Simulation summary

## hexagonal Hf₃Zr in P6₃/mmc
r²SCAN, with independent particles results
k_film(193 nm): 2.08
n (film, λ = 193 nm): 1.30
thickness giving an optical density (OD) of 3 at a wavelength of 193 nm: 53 nm

## orthorhombic NaGaTeSe in I2₁2₁2₁
G0W0 from r²SCAN (with r²SCAN's spin-orbit coupling added) results
calculated spin-orbit-corrected G0W0 minimum direct gap: 3.02 eV
calculated direct QP gap minus fundamental QP gap (G_0W_0, SOC included): 0.00 eV

## hexagonal Ru₇B₃ in P6₃mc
GGA-PBEsol results
ρ(300 K): 135.2 micro-ohm cm

## MgZnNiTi3O9 in P3
r²SCAN+U results
volumetric mass density: 4.71 g/cm3
energy above the convex hull of competing phases: 12 meV per atom

## orthorhombic LuPdGa in Pnma
r²SCAN results
bulk modulus: 112 GPa

## rhombohedral LiCuV₂O₆ in R3, temperature: 300, bands: hse06, carriers: electrons, doping: 19
AMSET without the carriers' screening of phonons (r²SCAN's bands fitted to HSE06's, with spin-orbit coupling) results
electron mobility at 300 K (AMSET): 11 cm2/V·s
electron mobility μ_e at 300 K along the second-highest-mobility axis (AMSET): 16 cm2/V·s
POP share of the total electron scattering rate at 300 K (pure crystal): 88 %
polar optical phonon scattering rate of electrons in the pure crystal at 300 K: 54.9 per ps
μ_n from AMSET at 300 K and 10¹⁹ electrons/cm³: 8 cm2/V·s
σ (AMSET, n_e = 10¹⁹ cm⁻³, T = 300 K): 13 S/cm

## pseudobrookite-type Al₂TiO₅
r²SCANh results
static relative permittivity: 14.0

## tetragonal Na₂CdSnS₄ in I4̄
r²SCAN+rVV10 results
total magnetic moment per atom: 0.00 Bohr magnetons per atom

## Cu4AuAl in C2/m
r²SCAN results
bulk modulus: 155 GPa

## cubic Al₃Ge in Pm3̄m
r²SCAN with the coupling to phonons results
Sommerfeld coefficient γ (r2SCAN, SOC-corrected where applicable): 7.35 mJ/(mol K²)

## TiNb2C2 in C2/c, (10-1) surface
r²SCAN results
surface energy σ: 2.01 J/m2

## rhombohedral PbSnTe₂ in R3̄m
r²SCAN+rVV10 results
lattice thermal conductivity along the a axis at 300 K from the Boltzmann transport equation with r2SCAN: 1.13 W m-1 K-1
lattice thermal conductivity along the b axis at 300 K (BTE, r2SCAN): 1.13 W m-1 K-1
κ_L along c at 300 K (r2SCAN-BTE): 1.10 W m-1 K-1
r2SCAN BTE mean free path Λ_50 at 50% thermal conductivity accumulation at 300 K: 2.9 nm
mean κ_lat at 300 K with no phonon–isotope scattering (r2SCAN phonon BTE): 1.13 W m-1 K-1
relative weight of four-phonon processes in the scattering of heat-conducting phonons at 300 K from r2SCAN with van der Waals interactions: 19.6 %
measured: Pb0.5Sn0.5Te (alloy, Fm-3m): thermal conductivity 0.77 W/(m K) (295 K, less the electrons' part)

## orthorhombic InAsSe in Pnma
AMSET without the carriers' screening of phonons (r²SCAN's bands fitted to HSE06's, with spin-orbit coupling) results
p-type Seebeck coefficient S (10¹⁹ cm⁻³, 900 K, AMSET): 482 μV/K
1/τ_POP (holes, pure crystal, 900 K): 176.2 per ps
Fröhlich scattering fraction for holes in the impurity-free crystal at 900 K: 76 %
hole conductivity σ_p from AMSET (10¹⁹ holes/cm³, 900 K): 13 S/cm

## HgZnS2 in R3m
r²SCAN results
volumetric mass density: 6.06 g/cm3
energy above the convex hull of competing phases: 53 meV per atom
cohesive energy per atom: 2.52 eV atom⁻¹

## Ti3Ta2C4 in C2/m
r²SCAN results
ħω_p (r²SCAN): 3.25 eV
electrical resistivity of a square nanowire 8 nm wide at 300 K (r2SCAN): 38.5 micro-ohm cm
ρ_ph(77 K) from Ziman's formula with r2SCAN: 2.73 micro-ohm cm
electron momentum relaxation time at 300 K (Drude model): 16.0 fs
temperature coefficient of the phonon-limited resistivity at 300 K in r2SCAN: 0.463 % per K
maximum-to-minimum directional resistivity ratio from the r²SCAN functional: 1.83

## orthorhombic MgSn₂O₅ in Cmcm
HSE results
ΔE_f: -1.93 eV atom⁻¹

## orthorhombic PrGaO₃
DD-RSH-CAM results
remark: 4f levels left out
calculated minimum direct energy gap less the fundamental gap with the dielectric-dependent range-separated hybrid DD-RSH-CAM: 0.07 eV

## orthorhombic MnPt₅ in Cmmm
r²SCAN results
total magnetic moment per atom: 0.86 Bohr magnetons per atom

## orthorhombic Hf₃O₃N₂ in Cmcm
HSE results
ΔE_f: -2.82 eV atom⁻¹

## orthorhombic NaMg₂F₅ in Cmcm
r²SCAN results
volumetric mass density: 2.71 g/cm3
energy above the convex hull of competing phases: 71 meV per atom
cohesive energy per atom: 4.67 eV atom⁻¹

## orthorhombic TbFeB in Pnma, wavelength: 633, thickness: 10
r²SCAN, from the optical spectrum results
Drude plasma energy ħω_p: 2.37 eV

## orthorhombic Ca₇Ge₃P₂ in Cmmm
r²SCAN results
volumetric mass density: 2.59 g/cm3
energy above the convex hull of competing phases: 316 meV per atom
cohesive energy per atom: 3.42 eV atom⁻¹
total DOS at the Fermi energy: 0.24 per eV per atom

## titanite-type CaAlSiO₄F
r²SCAN0 results
calculated band gap: 8.58 eV

## Cu2MgSnTe4 in I-42m
r²SCANh results
calculated band gap: 0.95 eV